Ag2GeTeS2 (space group Imm2) by r2SCAN -> density 5.26 g/cm³, energy above competing phases 25 meV/atom, cohesive energy 3.19 eV/atom
HfTiGe₄ (space group Amm2, #38) by the bands' velocities (r²SCAN, with PBEsol's spin-orbit correction) -> plasma energy in r2SCAN 2.96 eV
LiNi₄O₅ (space group I4/m, #87), wavelength: 633, thickness: 10 by r²SCAN+U -> contrast of the reflectance between polarisations at 633 nm 24 points, mean absorption of a small sphere in water from 400 to 700 nm 9.8 μm² per μm³, mean absorption of a small sphere in water from 700 to 1350 nm 22.9 μm² per μm³, mean ε2 of the transitions between bands from 800 to 2500 nm 7.2
lutetium oxyorthosilicate (Lu₂SiO₅) (space group P2₁/c, #14) by r2SCAN -> magnetic moment 0.0 μB/atom
Ti₂VC₃ (space group P3̄m1, #164), spin-orbit: if heavy by phonons alone in r²SCAN, at 300 K -> phonon-limited resistivity at 300 K 32.46 μΩ cm, mean free path of electrons at 300 K 4.4 nm
LaMoO₃ (space group Pnma, #62), temperature: 300, grain: 20, mass of: La, mass: 88.9 by Boltzmann equation in r²SCAN+U+rVV10, with La's mass set to 88.9 (remark: without scattering by spins) -> mean lattice thermal conductivity at 300 K by the Boltzmann equation in r2SCAN+U, with one element's mass changed 5.80 W/(m K), lattice thermal conductivity in its best direction at 300 K by the Boltzmann equation in r2SCAN+U, with one element's mass changed 5.96 W/(m K), lattice thermal conductivity in its worst direction at 300 K by the Boltzmann equation in r2SCAN+U, with one element's mass changed 5.51 W/(m K), ratio of the best direction's lattice thermal conductivity to the worst's at 300 K by the Boltzmann equation in r2SCAN+U, with one element's mass changed 1.08, mean lattice thermal conductivity with one isotope of each element at 300 K by the Boltzmann equation in r2SCAN+U, with one element's mass changed 5.85 W/(m K), lattice thermal conductivity along a at 300 K by the Boltzmann equation in r2SCAN+U, with one element's mass changed 5.92 W/(m K)
lanthanum beryllate (La₂Be₂O₅) (space group C2/c, #15), temperature: 300, mass of: La, mass: 40.1 by Boltzmann equation in the hybrid HSE06, with La's mass set to 40.1 -> share of the lattice thermal conductivity that is tunnelling between modes at 300 K by the Boltzmann equation in HSE06, with one element's mass changed 28.20 %, share of the heat-carrying phonons' scattering that is by four-phonon collisions at 300 K by the Boltzmann equation in HSE06, with one element's mass changed 19.4 %, free path beyond which half of the heat is carried at 300 K by the Boltzmann equation in HSE06, with one element's mass changed 2.5 nm, lattice thermal conductivity along a at 300 K by the Boltzmann equation in HSE06, with one element's mass changed 3.27 W/(m K), lattice thermal conductivity along b at 300 K by the Boltzmann equation in HSE06, with one element's mass changed 2.93 W/(m K), lattice thermal conductivity along c at 300 K by the Boltzmann equation in HSE06, with one element's mass changed 3.10 W/(m K)
MgNiIn4 (space group I4/mcm), (001) surface, no spin by r²SCAN+rVV10 -> work function 3.7 eV
KAlO2 (space group Fd-3m), (311) surface by r2SCAN (remark: perhaps lowered by a distortion) -> surface energy 1.1 J/m2
YScSe₃ (space group Pnma, #62) by DD-r²SCANH with spin-orbit coupling -> excess of the least direct gap over the band gap by DD-r2SCANH 0.17 eV
Ca₄Te₃S (space group P4̄m2, #115) by r²SCAN+rVV10 -> magnetic moment 0.0 μB/atom
TiVN₂ (space group R3̄m, #166) by r2SCAN -> shear modulus 192 GPa, Young's modulus 467 GPa
orthorhombic perovskite TbRhO₃ by BSE on r²SCAN -> linear dichroism of the O K edge 2.21 Mb, depth of the O K edge's first peak under the conduction band by the Bethe-Salpeter equation 0.5 eV
Co₈Si (space group I4/mmm, #139) by r2SCAN -> volume 11 Å³/atom
Ti₄N₅ (100) surface (space group I4/m, #87) by r2SCAN -> surface energy 1.5 J/m2
Sc3ZrN3 (space group C2/m), (203) surface by r2SCAN -> surface energy 1.6 J/m2
Sc2InS4 (space group Fd-3m) by phonons alone in r²SCAN, at 300 K -> mean free path of electrons at 300 K in r2SCAN, with any correction for spin-orbit coupling 2.9 nm, phonon-limited resistivity at 300 K 139.35 μΩ cm
Tc₂Al (103) surface (space group I4/mmm, #139) by PBEsol -> surface energy 2.9 J/m2
TaW (space group Imma, #74) by r2SCAN -> bulk modulus 254 GPa
CuMg₂AlSe₄ (space group I4̄2m, #121) by a symmetry test for polarity (on r²SCAN's structure) -> ideal switching field 0 MV/cm
SrBiO3 (space group P21/c) by strained cells' levels (r²SCAN, without spin-orbit coupling) -> holes' deformation potential 2.9 eV
BaAg₂Te₂ (space group Pnma, #62) by MPB, on r²SCAN with the gap of HSE06 -> shortest wavelength at which a waveguide's dispersion is anomalous 984 nm
CuZn₂GaTe₄ (space group I4̄2m, #121) by HSE06 -> complexity factor of the electrons in HSE06 1.1, electron mass in HSE06, in the lightest direction 0.17 mₑ, electron mass in HSE06, in the heaviest direction 0.19 mₑ, least vertical distance from the electrons' band to the next, near its edge, in HSE06 0.60 eV, assured complexity factor of the electrons in HSE06 0.9, assured density-of-states mass of the electrons in HSE06 0.12 mₑ
Ca₃BN₃ (space group P4/mmm, #123) by r²SCAN+rVV10 -> density 2.85 g/cm³, energy above competing phases -61 meV/atom, cohesive energy 5.22 eV/atom
La2W2O9 (space group P21/c) by r²SCAN+U -> volume 13 Å³/atom [measured: La2W2O9 (P-1): volume = 13.37 Å³/atom (293 K, diffraction)]
AsSe₂ (space group C2, #5) by HSE06 -> calculated least direct gap 1.89 eV, calculated band gap with spin-orbit coupling 1.73 eV
BaMgSi (space group P4/nmm, #129) by r2SCAN -> volume 28 Å³/atom [measured: volume = 27.88 Å³/atom (diffraction)]
Sr₄PtO₆ (space group R3̄c, #167) by r2SCAN -> shear modulus 55 GPa, Young's modulus 140 GPa
Co₄Ni₃ (space group P6₃/m, #176) by r²SCAN+rVV10 -> density 9.32 g/cm³, energy above competing phases 29 meV/atom, cohesive energy 4.95 eV/atom, states at Fermi level 0.73 per eV per atom
Bi₅Nb₃O₁₅ (space group Pnc2, #30) by HSE06+D3 -> magnetic moment 0.0 μB/atom
CaTi₃N₄ (space group R3̄m, #166) by r²SCAN with the coupling to phonons -> Sommerfeld coefficient γ in r2SCAN 6.82 mJ/(mol K²)
YCuAs₂ (space group P4/nmm, #129) by anisotropic Eliashberg theory in PBEsol -> superconducting temperature by anisotropic Eliashberg theory 2.7 K